PBE run on B2 AlPd (Pm-3m), -1.6% uniaxial strain along [110] finished: lowest ω_opt(Γ) (< 0 if imaginary) = 217.6 cm⁻¹
GFN1-xTB (tight binding) run on Ga₂SnO₄ (Ama2) (remark: doubtful: it relaxed to a cell whose proportions differ from the given one's by over 8%) finished: average volume per atom = 13.1 A^3/atom
PBEsol run on TiSi2O6 (C2), -1% biaxial strain in the (100) plane finished: εs = 5.6
r²SCAN+D3(BJ) run on 2H-niobium(IV) telluride finished: bulk modulus B0 = 37 GPa
LDA run on ReMoS₃Se, two-dimensional crystal finished: density of states N(E) averaged over approximately EF ± 0.2 eV = 0.463 states/eV per atom
PET-OMat-S+D3(BJ) (machine-learned potential) run on ordered In₀.₂₅Ga₀.₇₅Te₀.₅Se₀.₅ (P3m1), (0001) biaxial strain, ε = -1% finished: average volume per atom = 27.9 A^3/atom
r2SCAN run on BiSrBaCl (P4/mmm) finished: lowest ω_opt(Γ) (< 0 if imaginary) = 21.64 cm⁻¹
PET-OMAD-S (machine-learned potential) run on Ba₂SbNbO₆ (Amm2), at 7.5 GPa (remark: doubtful) finished: average volume per atom = 13.9 A^3/atom
PBEsol run on CeLaH₆ (R3̄m), -3.6% biaxial strain parallel to (112̄0), zero out-of-plane strain finished: nearest-neighbor distance averaged over all atoms = 2.223 Å, min. H–1NN distance = 2.189 Å, distance from hydrogen to the furthest atom in its first coordination sphere = 2.710 Å
PET-OMat-S (machine-learned potential) run on VRbKF₆ (F4̄3m) finished: average volume per atom = 21.5 A^3/atom
PBE0@PBE run on beta-trisilicon tetranitride (P6₃/m), +3% strain along [112̄0], no Poisson relaxation finished: computed bandgap energy = 6.44 eV [observed: unstrained Si3N4 (amorphous): band gap = 5.0 eV (298 K)]
HSE06 run on CdGeSb2Te5 (P3m1) (remark: doubtful: the step to a band edge, which was taken from another method's bands, may not hold here) finished: computed direct band gap = 0.605 eV
PBEsol run on FeB (Pnma), -2% biaxial strain in the (010) plane (remark: doubtful) finished: energy relative to the unstrained structure = 6.484 meV per atom
LDA run on tantalum digermanide (I4/mmm), uniaxial strain ε = +2% along [100] finished: average volume per atom = 15.7 A^3/atom [observed: unstrained TaGe2 (P6222): volume = 15.79 Å³/atom (diffraction)]
LDA run on Nb₂LaLiO₇ (I4̄m2) finished: average volume per atom = 12.8 A^3/atom
PBEsol run on marcasite-type ruthenium diantimonide, (100) biaxial strain, ε = +0.75% finished: average volume per atom = 21.2 A^3/atom [observed: unstrained RuSb2 (Pnnm): volume = 21.05 Å³/atom (diffraction)]
MACE-MPA-0 (machine-learned potential) run on AuNiIn8 (C222) finished: bulk modulus B0 = 42 GPa
PBE run on Sn₂Au₃Ni₃ (Pm), (001) biaxial strain, ε = +1% finished: energy relative to the unstrained structure = 0.658 meV per atom, mean in-plane stress (negative in compression) = 0.840 GPa
PBE run on AlScLa₂O₆ (P4/mmm) finished: ρ = 6.044 g/cm³, nearest-neighbor distance averaged over all atoms = 2.087 Å, a = 5.541 Å, cell parameter along the c axis = 3.989 Å, average distance from the Sc site to its 6 nearest neighbors = 2.031 Å
MACE-MPA-0 (machine-learned potential) run on BaSc2HfO6 (R32) finished: lowest ω_opt(Γ) (< 0 if imaginary) = -223.3 cm⁻¹
PBE+D3(BJ) run on K3NaTe2O6 (P-3), -3.6% biaxial strain in the (0001) plane, other dimensions held finished: electron effective mass = 1.16 m0
PBEsol run on fluorite-type CoSi2 (Fm-3m) finished: density of states at the Fermi energy = 0.339 states/eV per atom, ⟨vF⟩ = 7.613 10⁵ m/s
WC run on PtNi3Ge2Si2 (Pm), at 6 GPa finished: density of states N(E) averaged over approximately EF ± 0.2 eV = 0.314 states/eV per atom
PBE run on ScGaO3 (R3c) finished: ρ = 4.937 g/cm³, nearest-neighbor distance averaged over all atoms = 1.975 Å, a = 5.217 Å, cell parameter along the c axis = 13.93 Å, average distance from the Ga site to its 6 nearest neighbors = 2.049 Å
GFN1-xTB (tight binding) run on Sn (P63/mmc) finished: G_VRH = 18.94 GPa, E_VRH = 51.25 GPa, elastic stiffness constant C11 = 84.40 GPa, elastic stiffness constant C12 = 46.57 GPa, elastic stiffness constant C13 = 42.86 GPa, elastic stiffness constant C33 = 90.27 GPa [observed: Sn (I41/amd): Young's modulus = 44.3 GPa (298 K, commercially pure); Sn (β (tetragonal), I41/amd): shear modulus = 20.6 GPa]
PW91 run on MoNb (Cmmm) finished: density of states N(E) averaged over approximately EF ± 0.2 eV = 0.638 states/eV per atom, ⟨vF⟩ = 7.563 10⁵ m/s, energy relative to the R3̄m phase = -328.5 meV per atom
PBE run on TaVC2 (P-6m2) finished: density of states N(E) averaged over approximately EF ± 0.2 eV = 0.589 states/eV per atom, ⟨vF⟩ = 4.298 10⁵ m/s
PBE run on CuPb₂S₃ (P6̄) finished: ΔHf = -0.16 eV atom⁻¹
r2SCAN run on NbOTe, two-dimensional crystal (remark: doubtful) finished: workfunction = 4.52 eV
MACE-MPA-0 (machine-learned potential) run on Sn₂CuAg₂Ni₃ (Pmm2), (001) biaxial strain, ε = +3% (remark: doubtful: it relaxed to a cell whose proportions differ from the given one's by over 8%) finished: average volume per atom = 15.2 A^3/atom
PET-OMat-S (machine-learned potential) run on NbTa₃HfC₅ (Imm2), (001) biaxial strain, ε = +0.75% finished: average volume per atom = 11.6 A^3/atom
r²SCAN+D3(BJ) run on LiPSe₂ (Cc) finished: bulk modulus B0 = 26 GPa